Compound  Space group  Method  Average volume per atom [Å^3/atom]  observed
Co3Fe2Mn  P4/mmm, no. 123  r2SCAN  11.5  -
Mg2ZnSeS2  Cmc21  r2SCAN  22.8  -
Al4GaCuSe8  P-42m, no. 111  r2SCAN  23.8  -
ZrTe5  Cmcm, no. 63  optB86b-vdW  33.5  -
W5Ta2  R-3m, no. 166  r2SCAN  16.4  -
HfCs2Te3  C2/c, no. 15  r2SCAN  45.6  -
HgKSb  P63/mmc, no. 194  r2SCAN+rVV10  33.5  -
InBe2Zr2  P4/mbm, no. 127  r2SCAN  16.7  -
Mn6FeCo  P4/mmm  r2SCAN  12.7  -
Zr5CSb3  P63/mcm  r2SCAN  20.0  -
farringtonite-type Co3P2O8  -  r2SCAN+U  12.3  volume 12.29 Å³/atom (diffraction)
YSc4Se6  Cmcm  r2SCAN  22.1  -
MgSr3Si2O8  C2/c, no. 15  r2SCAN  12.8  MgSr3Si2O8 (P21/c): volume 12.78 Å³/atom (diffraction)
ordered Ta0.25Nb0.75Te2  P-6m2, no. 187  vdW-DF3-opt2  26.2  -
RaGeO3  R-3m, no. 166  r2SCAN  13.7  -
La2PbSe4  I-42d, no. 122  r2SCAN+rVV10  27.0  -
Ru3YB2  P6/mmm, no. 191  PBEsol  12.9  volume 13.13 Å³/atom (diffraction)
RuNiNdGe2  P4/nmm, no. 129  r2SCAN  17.3  -
CuAlP2S6  R3  r2SCAN+rVV10  19.8  -
Zr2Se  P63/mmc  r2SCAN  21.9  Zr2Se (Pnnm): volume 19.98 Å³/atom (diffraction)
ordered Hf0.75Zr0.25  P63/mmc, no. 194  r2SCAN  22.6  -
CaGeO3  Pbca, no. 61  r2SCAN  13.7  CaGeO3 (Pnma): volume 10.32 Å³/atom (diffraction)
Ga2MgTe4  I-4, no. 82  r2SCAN+rVV10  31.9  -
Ru3W  P-6m2, no. 187  r2SCAN+rVV10  14.0  -
Ga2Ta  Cmcm, no. 63  r2SCAN  16.0  -
AgCuNd  C2/m, no. 12  r2SCAN  21.0  -
In2AuY  Cmcm, no. 63  r2SCAN  22.9  -
Rh2Hf  Cmmm, no. 65  r2SCAN  15.7  -
Bi2Ge3O9  P63/m, no. 176  HSEsol  14.7  volume 14.86 Å³/atom (diffraction)
GaCo2U  P63/mmc, no. 194  r2SCAN  15.4  -
Ni2W4C  Fd-3m, no. 227  r2SCAN  12.7  -
Zn4KP3  R-3m, no. 166  r2SCAN  19.9  volume 20.19 Å³/atom (200 K, diffraction)